Q: What does r2SCAN give for orthorhombic SnAg2SSe2(010) in Cmc21 (7.2 Å film)?
A: The calculated band gap is 1.04 eV.

Q: What does r2SCAN give for cubic NiInGe(110) in F-43m (4.2 Å film)?
A: The calculated band gap is 0.00 eV.

Q: What does PBEsol give for monoclinic RhCoTe2Br2 in Pm (remark: doubtful)?
A: The electron effective mass is 0.79 m_e.

Task: estimate the PBEsol+DMFT result for orthorhombic CrTa5 in Cmmm.
Answer: largest lasting moment of a d shell in the paramagnet 0.338 μB and largest instantaneous moment of a d shell 1.952 μB

Task: estimate the HSE06 result for orthorhombic CdCaBaPAs(100) in Cmc21 (8.7 Å film) (remark: doubtful: it includes the strain energy of another functional's geometry).
Answer: surface energy 0.84 J/m2

Q: What does PBEsol give for a Ge atom occupying an As lattice site in hexagonal PtLaAs in P63/mmc (1 in 12)?
A: The substitution energy is 0.57 eV.

Task: estimate the HSE06 result for a Cu atom occupying a W lattice site in cubic WO3 (12.5% Cu) (remark: doubtful: the moment doesn't fit the electron count, so bands are partly filled on this k-mesh).
Answer: calculated gap between filled and empty levels 0.000 eV, net spin moment of the cell 0.750 μB and largest spin moment on one atom 0.075 μB

Q: What does r2SCAN+rVV10 give for Sc4ZrTi6Mn5P8 in Cmm2 (remark: doubtful: it includes the strain energy of another functional's geometry)?
A: The energy of mixing from Sc2Zr3Ti3P4 and Sc2Ti3Mn3P4 in the Pmm2 structure is -32.70 meV/atom.

Q: What does HSE06 give for a Ti atom occupying a Ta lattice site in tetragonal MnNb2Ta2 in I4/mmm (1 in 10) (remark: doubtful: it includes the strain energy of another functional's geometry)?
A: The substitution energy is 0.24 eV.

Q: What does PBEsol give for a sheet of VSnPtS6 in Cm (1 layer)?
A: The magnetic moment is 0.11 μB/atom.

Q: What does PET-MAD-S 1.6 (machine-learned potential) give for rock-salt AgF in Fm-3m?
A: The volume is 14.9 Å³/atom.
Experimentally, it has a volume of 14.89 Å³/atom (diffraction).

Task: estimate the B1WC result for orthorhombic SnCdAg2Se4 in Fmm2.
Answer: calculated band gap 0.60 eV

Task: estimate the r2SCAN result for a neutral native Al interstitial in monoclinic AlNi6Te2 in Cm (36-atom cell).
Answer: largest shift of a host atom 2.351 Å

Task: estimate the LDA result for monoclinic Sn2GaAlTe2 in P2/m.
Answer: calculated band gap 0.00 eV

Task: estimate the N12-SX result for cubic AlAuScLi(110) in F-43m (6.8 Å film).
Answer: work function 3.13 eV

Task: estimate the HISS result for a (100) film of Pt2ZnGa2 (about 14 Å thick (on the ordered crystal's own axes), with Sn for the outermost Ga).
Answer: calculated band gap 0.00 eV

Q: What does PET-OMat-S+D3(BJ) (machine-learned potential) give for a nanosheet of orthorhombic MoWS3Se in Pmn21 (3 layers)?
A: The cleavage energy is 0.54 J/m2.

Q: What does MS-PBEl give for a film, in (001) orientation, of Ni2Co6Fe (about 10 Å thick (on the ordered crystal's own axes), with Pt for the outermost Co)?
A: The density of states within about 0.2 eV of the Fermi level is 0.854 states/eV per atom, the spin polarisation near the Fermi level is -49.75 % and the largest spin moment on one atom is 2.888 μB.

Task: estimate the evGW0@r2SCAN result for chalcopyrite GaAgSe2.
Answer: calculated band gap 1.37 eV
As measured, it has a band gap of 1.7 eV (optical absorption edge).

Task: estimate the HISS result for orthorhombic In3B2PAs4(100) in Imm2 (7.6 Å film) (remark: doubtful).
Answer: calculated smallest direct gap 0.866 eV

Task: estimate the LDA result for a neutral vacancy on the Al sublattice (4-fold site) in monoclinic Al2In4N5As in Cm (36-atom cell).
Answer: density of states within about 0.4 eV of the Fermi level 0.161 states/eV per atom

Q: What does LDA give for H-phase AlTi2N(10-10) (10.3 Å film)?
A: The density of states within about 0.2 eV of the Fermi level is 0.763 states/eV per atom.

Q: What does r2SCAN give for triclinic PtNi8Si3 in P1 (far pair)?
A: The shortest distance between the two Pt atoms is 3.854 Å.

Task: estimate the LDA result for a nanosheet of rhombohedral SnMgSi2O6 in R3 (2 layers) (remark: doubtful).
Answer: hole mass (harmonic mean over directions) 8.890 m_e